GaAlAsP (space group #24) | DFT (r2SCAN) | formation energy -0.58 eV/atom
Sr3ZnAl4 (space group #59) | DFT (r2SCAN) | formation energy -0.28 eV/atom
In2SiO5 (space group #58) | PBE0 | formation energy -2.09 eV/atom
In2S5 (space group #15) | HSE06+D3 | formation energy -0.43 eV/atom
BiAsTeSe2 (space group R3m) | HSE06+D3 | formation energy -0.23 eV/atom
MgHgTe2 (space group #160) | DFT (r2SCAN) | formation energy -0.62 eV/atom
RbNa3Ag8 (space group #160) | DFT (r2SCAN) | formation energy -0.01 eV/atom
NbGaSi (space group #63) | DFT (r2SCAN) | formation energy -0.48 eV/atom
BaSi (space group Cmcm) | optB86b-vdW | formation energy -0.51 eV/atom; vs measured: formation enthalpy = -100.2 kJ/mol (powder, Knudsen effusion vapour pressures)
Y3RuGe2 (space group Pnma) | DFT (PBEsol) | formation energy -0.77 eV/atom
Cs3ErO3 (space group #12) | r2SCAN+rVV10 | formation energy -2.20 eV/atom
BaS2 (space group #15) | HSEsol | formation energy -1.63 eV/atom
KInAl2Te4 (space group #97) | hybrid DFT (HSE06) | formation energy -0.70 eV/atom
Cu2BeSiTe4 (space group #82) | HSEsol | formation energy -0.28 eV/atom
NbOF3 (space group #19) | r2SCAN+D4 | formation energy -3.28 eV/atom
wurtzite-stannite Cu2MgSiSe4 | DFT (r2SCAN) | formation energy -0.64 eV/atom
Mg3In2Se6 (space group R3) | r2SCAN+rVV10 | formation energy -1.08 eV/atom
Ag3Mo3O9(AsO4) (space group #166) | hybrid DFT (HSE06) | formation energy -1.38 eV/atom
TiCoGe (space group #189) | DFT (r2SCAN) | formation energy -0.57 eV/atom
Sr7In3O2 (space group #65) | DFT (PBEsol) | formation energy -1.20 eV/atom
La2YSb2 (space group #127) | DFT (r2SCAN) | formation energy -1.23 eV/atom
Sr2La2O5 (space group #63) | PBE0 | formation energy -3.16 eV/atom
Y3VO6 (space group #148) | r2SCAN+U | formation energy -3.60 eV/atom
Mn2Ga5 (space group P4/mbm) | DFT (r2SCAN) | formation energy -0.15 eV/atom
Nb4GeC2 (space group Cmcm) | DFT (r2SCAN) | formation energy -0.61 eV/atom
YMg2Cr3S8 (space group R-3m) | DFT (r2SCAN) | formation energy -1.43 eV/atom
Er6BeS5 (space group C2/m) | DFT (r2SCAN) | formation energy -1.90 eV/atom
CrZrO4 (space group #15) | r2SCAN+U | formation energy -2.89 eV/atom
Pd4V2O9 (space group #165) | r2SCAN+U | formation energy -1.17 eV/atom
NaBiGeTe3 (space group #156) | r2SCAN+rVV10 | formation energy -0.42 eV/atom
Sr(N3)2 (space group #70) | DFT (r2SCAN) | formation energy -0.23 eV/atom; vs measured: formation enthalpy = 6.8 kJ/mol
Sr3Ga2O6 (space group #166) | DFT (r2SCAN) | formation energy -2.61 eV/atom